Li3LaBi2 (P-3m1), +2% biaxial strain in the (0001) plane
functional: RPBE
computed smallest direct gap: 0.783 eV

As$_{2}$CaH$_{4}$O$_{8}$ (P-1)
functional: HSE06@PBE
computed smallest direct gap: 5.752 eV

MoS$_{2}$Se$_{2}$W (P3m1)
functional: PBE0@PBE
computed smallest direct gap: 2.504 eV
experiment: MoS2Se2W (alloy, P63/mmc): optical gap 1.74 eV (nanostructure, UV-Vis absorbance)

ClIIn$_{2}$ (Amm2)
functional: GW (G0W0 from PBEsol)
computed smallest direct gap: 1.964 eV

Ge3Si3N8 (R3), -4.5% biaxial strain in the (0001) plane, other dimensions held
functional: PBE0@PBE
computed smallest direct gap: 6.008 eV

WTeMoO9 (P3m1), +3% shear strain between [0001] and [1-100]
functional: DFT-PBEsol
computed smallest direct gap: 1.599 eV

Ba$_{3}$O$_{9}$Ti$_{2}$Zr (P4/mmm)
functional: DFT-PBEsol
computed smallest direct gap: 1.925 eV

GeO$_{4}$Zr (Cmmm)
functional: GW (G0W0 from LDA)
computed smallest direct gap: 3.068 eV

O$_{8}$Si$_{3}$Sn (P-4), at the lattice parameters of GeSi$_{3}$O$_{8}$
functional: PBE0
computed smallest direct gap: 6.656 eV

CsNaF2 (P4/mmm)
functional: DFT (LDA)
computed smallest direct gap: 3.971 eV

double perovskite Ba$_{2}$NbO$_{6}$Sc
functional: GW (G0W0 from PBE)
computed smallest direct gap: 4.125 eV

S$_{3}$TeW$_{2}$ (P3m1), -2.4% axial strain in the [1-100] direction
functional: DFT-HSE06
computed smallest direct gap: 1.749 eV

BrGa$_{2}$P (R3m), at the lattice parameters of Ga$_{2}$PCl
functional: rev-vdW-DF2
computed smallest direct gap: 1.354 eV

AlB2N3 (Cm)
functional: DFT (LDA)
computed smallest direct gap: 3.417 eV

CdGa2GeN4 (I-4), +1.5% biaxial strain in the (001) plane
functional: HSE06@PBE
computed smallest direct gap: 2.013 eV

beta-Si3N4 (P63/m), -1.6% biaxial strain in the (10-10) plane
functional: DFT-PBEsol
computed smallest direct gap: 4.605 eV
experiment: unstrained Si3N4 (γ, spinel, Fd-3m): band gap 5.05 eV